Simulation summary

1. L12 Fe<sub>3</sub>Pt, -3% biaxial strain in the (111) plane: HSE atomic volume 13.2 A^3/atom [experimental value: unstrained Fe3Pt (Pm-3m): volume = 12.97 Å³/atom (diffraction)]
2. orthorhombic IrPdO<sub>4</sub> [Cmmm]: GGA-PBEsol (remark: doubtful) atomic volume 10.7 A^3/atom
3. Hf3Si3N8 [R-3m]: r2SCAN+rVV10 atomic volume 10.7 A^3/atom
4. Pb2Zn3S2Se3 [R3m]: r²SCAN atomic volume 26.9 A^3/atom
5. monoclinic In<sub>2</sub>BNP<sub>2</sub> [Cm], -0.75% uniaxial strain along [001]: HSE atomic volume 16.9 A^3/atom
6. rhombohedral Ba<sub>2</sub>IrCu [R3m], +1.5% biaxial strain in the (0001) plane: HSE atomic volume 36.6 A^3/atom
7. monoclinic BaZnIn [C2/m]: PET-OMat-S (machine-learned potential) (remark: doubtful: it relaxed to a cell whose proportions differ from the given one's by over 8%) atomic volume 30.7 A^3/atom
8. trigonal ordered Si<sub>0.5</sub>Ge<sub>0.5</sub> [P3m1], +1.5% biaxial strain in the (0001) plane: Tersoff (force field) atomic volume 21.8 A^3/atom
9. arsenopyrite-type RuSbTe: PET-OMat-S+D3(BJ) (machine-learned potential) atomic volume 21.9 A^3/atom
10. orthorhombic Li<sub>2</sub>GeSe<sub>3</sub> [Imm2]: SevenNet-0 (machine-learned potential) atomic volume 24.4 A^3/atom
11. Pt3AuAl8 [Pm-3m]: HSE atomic volume 17.4 A^3/atom
12. hexagonal BaPd<sub>3</sub>Au<sub>2</sub> [P6/mmm]: DFT-LDA atomic volume 19.3 A^3/atom
13. tetragonal ordered Mg<sub>0.4</sub>Zn<sub>0.6</sub>O [I-4m2], at 1.5 GPa: rigid-ion Morse (force field) atomic volume 11.7 A^3/atom
14. Sn5Si2C [P3m1]: GGA-PBEsol atomic volume 25.8 A^3/atom
15. rhombohedral ordered Sn<sub>0.2</sub>Ge<sub>0.8</sub> [R3m], -0.8% uniaxial strain along [0001]: GGA-PBEsol atomic volume 25.0 A^3/atom
16. MgAg2GeSe4 [I-4]: PET-MAD-S 1.6 (machine-learned potential) atomic volume 25.8 A^3/atom
17. Pb2CdSnSe4 [P2/m]: r2SCAN+rVV10 atomic volume 26.7 A^3/atom
18. vacancy-ordered double perovskite Rb2PtCl6: PET-MAD-S 1.6 (machine-learned potential) atomic volume 27.8 A^3/atom [experimental value: volume = 26.82 Å³/atom (diffraction)]
19. triclinic Mg<sub>4</sub>HfGe<sub>3</sub>O<sub>12</sub> [P-1]: MACE-MPA-0 (machine-learned potential) atomic volume 10.0 A^3/atom
20. monoclinic AuPdIn [C2/m]: SG4 atomic volume 17.1 A^3/atom
21. tetragonal Cs<sub>2</sub>Li<sub>4</sub>Br<sub>5</sub>Cl [I-42m], at 0.5 GPa: PET-OMat-S+D3(BJ) (machine-learned potential) atomic volume 27.5 A^3/atom
22. hexagonal NaIrTe<sub>2</sub> [P6<sub>3</sub>/mmc], +0.75% biaxial strain in the (0001) plane: PET-OMat-S (machine-learned potential) atomic volume 26.7 A^3/atom
23. ScMoN3 [Ama2]: DFT-LDA atomic volume 12.5 A^3/atom
24. rhombohedral Li<sub>4</sub>RaSb<sub>2</sub> [R-3m], +1% biaxial strain in the (0001) plane: PET-MAD-S 1.6 (machine-learned potential) atomic volume 26.3 A^3/atom
25. tetragonal InAl<sub>2</sub>PAs<sub>2</sub> [I-4m2], at 3 GPa: PET-OMat-S (machine-learned potential) atomic volume 23.4 A^3/atom
26. rhombohedral WRu<sub>3</sub>Si<sub>4</sub> [R3]: DFT-LDA atomic volume 13.1 A^3/atom
27. monoclinic In<sub>4</sub>BNP<sub>4</sub> [Cm]: r²SCAN atomic volume 20.3 A^3/atom
28. trigonal Ni<sub>2</sub>Ga<sub>2</sub>Pb [P-3m1]: PET-OMat-S (machine-learned potential) atomic volume 16.7 A^3/atom
29. vacancy-ordered double perovskite Cs<sub>2</sub>TeCl<sub>6</sub> [Fm-3m]: GGA-PBEsol atomic volume 31.5 A^3/atom [experimental value: volume = 31.65 Å³/atom (diffraction)]
30. tetragonal TaVW<sub>4</sub>Mo<sub>2</sub> [P-4m2]: r2SCAN+D3(BJ) atomic volume 15.5 A^3/atom
31. YNiSi [P63/mmc]: MS-B86bl atomic volume 18.2 A^3/atom
32. orthorhombic ZnPb<sub>3</sub>O<sub>4</sub> [Pmm2]: rVV10 atomic volume 19.3 A^3/atom